First-principles data

mTASK predicts that BrCd3I2P in Pm, no. 6 (+0.75% uniaxial strain along [010]) has a calculated smallest direct gap of 2.925 eV. evGW0@r²SCAN predicts that Ca2HgTe4Zn in R3m, no. 160 has a calculated smallest direct gap of 1.544 eV. DFT-r2SCAN predicts that NaBeAs in P-6m2 has a calculated smallest direct gap of 1.790 eV. DFT-HSE06 predicts that Ca2GaIn3Te8 in Pm, no. 6 has a calculated smallest direct gap of 1.753 eV. HISS predicts that AsNS2F6 in C2/m (at 1.5 GPa) has a calculated smallest direct gap of 3.478 eV. DFT-HSE06 predicts that AlO4ScZn in R3m, no. 160 (-2.4% uniaxial strain along [0001]) has a calculated smallest direct gap of 5.188 eV. OFR2 predicts that AlGa2InP4 in I-42m, no. 121 has a calculated smallest direct gap of 1.682 eV. In experiments on Al2O3 (hR10, R-3c), the band gap is 8.7 eV (ceramic, >99% purity). DFT-HSE06 gives Al2O3 in P6_3/mmc, no. 194 a calculated smallest direct gap of 6.187 eV. DFT-HSE06 predicts that AuBr2Cs3 in I4/mmm, no. 139 (on the lattice of Cs3AuI2) has a calculated smallest direct gap of 3.431 eV. r²SCAN+D3(BJ) gives Hf4TiS6Se4 in P3m1 (+0.5% uniaxial strain along [1-100]) a calculated smallest direct gap of 0.495 eV. DFT (LDA) gives GaTe2Y in Amm2, no. 38 a calculated smallest direct gap of 0.216 eV. HLE16 predicts that BrCs2IO8 in I-4m2, no. 119 has a calculated smallest direct gap of 3.036 eV. As measured, HfO3Sr (Pnma) has a band gap of 6.1 eV (film, spectroscopic ellipsometry). TPSS gives HfO3Sr in R-3c, no. 167 (on the lattice of SrTiO3) a calculated smallest direct gap of 4.583 eV. TPSSh predicts that Be2BiP3Sn2 in C2, no. 5 has a calculated smallest direct gap of 0.853 eV. DFT-HSE06 predicts that Ruddlesden-Popper Ba2O4Zr (+2.25% shear strain between [110] and [001]) has a calculated smallest direct gap of 4.810 eV, an energy relative to the unstrained cell of 1.281 meV/atom and a shear stress of 1.085 GPa. DD-RSH-CAM gives K5AgO2Po in P4/mmm a calculated smallest direct gap of 3.420 eV. DFT (LDA) predicts that GeSiO4 in Cmmm has a calculated smallest direct gap of 3.398 eV. DFT-HSE06 predicts that AgIn2PS2 in I-4m2 has a calculated smallest direct gap of 1.199 eV. DFT-HSE06 predicts that α-GeTe (+3% uniaxial strain along [11-20]) has a calculated smallest direct gap of 1.062 eV. DFT-HSE06 predicts that AuH5Rb2 in I4mm, no. 107 has a calculated smallest direct gap of 2.585 eV. DSH predicts that Ba3SSe2 in Immm has a calculated smallest direct gap of 3.628 eV. SCAN gives Al2GaN2Sb in P2_1, no. 4 (on the lattice of GaAl2N2As) a calculated smallest direct gap of 1.620 eV. DFT-HSE06 predicts that AgIrS2 in R-3m, no. 166 has a calculated smallest direct gap of 2.157 eV. DFT-HSE06 gives Mg2N4SiSn in I-42m, no. 121 (at 2 GPa) a calculated smallest direct gap of 3.268 eV.